Computed values

compound, space group, system, functional, remark, result, expt.
Zr6C2O (103), Pnnm, -, r2SCAN meta-GGA, -, vacuum work function 3.11 eV, -
Sc15GaTa16O64, C2, -, HSE06 hybrid DFT, -, calculated Eg (with SOC) 5.65 eV, -
Ti5FeSb2, I4/mcm, -, r2SCAN meta-GGA, the magnetic order is undecided, magnetic moment per atom 0.31 μB/atom, -
NbB, Fm-3m, treated as non-magnetic, r2SCAN meta-GGA, -, average volume per atom 12.2 Å^3/atom, NbB (Cmcm): volume = 11.39 Å³/atom (diffraction)
wurtzite ZnO, -, Ag_Zn center, the study of a defect in DD-RSH-CAM (with r2SCAN's lattice and size correction), -, donor level below the CBM (DD-RSH-CAM) 2.67 eV; defect acceptor level above the VBM (DD-RSH-CAM) 2.04 eV; DD-RSH-CAM energy separation between the deepest defect level and the nearer of the VBM and CBM 1.88 eV, -
Ti5TaC6, C2/m, -, r2SCAN meta-GGA, -, rigidity modulus 209 GPa; modulus of elasticity 501 GPa, -
GaNbO4, C2/m, -, HSE06 hybrid DFT, -, calculated bandgap energy 5.22 eV, -
ThRhAl (10-10), P-62m, -, "RPA, on RPBE's structures", -, adsorption energy of OH in the random phase approximation -2.01 eV; E_ads(O) from the RPA -2.92 eV; atomic oxygen adsorption energy minus OH adsorption energy within the random-phase approximation (RPA) -0.91 eV, -
YTi2Ga4, I4/mmm, -, DFT (PBEsol), -, calculated bandgap energy 0.00 eV, -
SnHPO3, Cc, -, r2SCAN+rVV10, -, average volume per atom 14.0 Å^3/atom, "volume = 14.62 Å³/atom (295 K, diffraction)"
chalcostibite CuSbS2 (001), Pnma, -, r2SCAN+rVV10, -, E_vac − E_VBM 4.40 eV, "CuSbS2 (Pnma): ionisation energy = 4.98 eV (surface cleaned in vacuo, no thermal treatment, Sb- and S-rich surface, XPS)"
K2MgTe2, Ibam, -, r2SCAN+rVV10, -, density 3.22 g/cm^3; ΔE vs. competing phases -24 meV per atom; cohesive energy 2.97 eV/atom, -
PdSnF6, R-3, -, r2SCAN+rVV10, -, magnetic moment per atom 0.00 μB/atom, -
Ti2Sn3 (111), Cmce, -, RPBE, -, Ead of H using RPBE -0.55 eV, -
Tl2HfTe3, P21/m, -, r2SCAN meta-GGA, -, magnetic moment per atom 0.00 μB/atom, -
SO2 (111), Aea2, -, r2SCAN+rVV10, may be polar, surface energy γ 0.25 J m-2, -
Ti2Si2O7, C2/m, -, HSE06 hybrid DFT, -, calculated bandgap energy 3.17 eV, -
Sr2CaRh, Pnma, -, r2SCAN meta-GGA, -, mean specific surface energy of the Wulff polyhedron 0.51 J m-2; largest {hkl} Wulff area fraction 24.5 %; equilibrium crystal shape (ECS) flatness 1.11; elongation of the equilibrium morphology 1.13; equilibrium morphology sphericity 0.95; formation energy of a 5 nm nanoparticle -0.078 eV/atom, -
Co8Ga, I4/mmm, dilute solid solution of platinum, r2SCAN meta-GGA, -, enthalpy of dissolution per Pt atom -0.27 eV; solution energy of Pt at the solubility limit 0.87 eV; lattice volume change per dissolved platinum atom 2.8 Å3, -
Mn5Ge, P21/m, -, r2SCAN meta-GGA, -, average volume per atom 14.4 Å^3/atom, -
L12 TaRh3 (110), -, -, DFT (PBEsol), -, vacuum work function 4.40 eV, -
Fe2Pd5, C2/c, -, r2SCAN meta-GGA, -, elongation of the equilibrium morphology 1.01; equilibrium crystal shape (ECS) flatness 1.04; largest {hkl} Wulff area fraction 18 %; mean specific surface energy of the Wulff polyhedron 1.662 J m-2; formation energy of a 5 nm nanoparticle 0.060 eV/atom; equilibrium morphology sphericity 0.95, -
Sc4HfN5 (010), Immm, -, the study of adsorption in BEEF-vdW (on RPBE's structures), -, Bayesian error estimate σ for the adsorption energy of oxygen (BEEF-vdW) 0.47 eV, -
ScFeCo2, R-3m, -, r2SCAN meta-GGA, -, magnetic moment per atom 1.22 μB/atom, -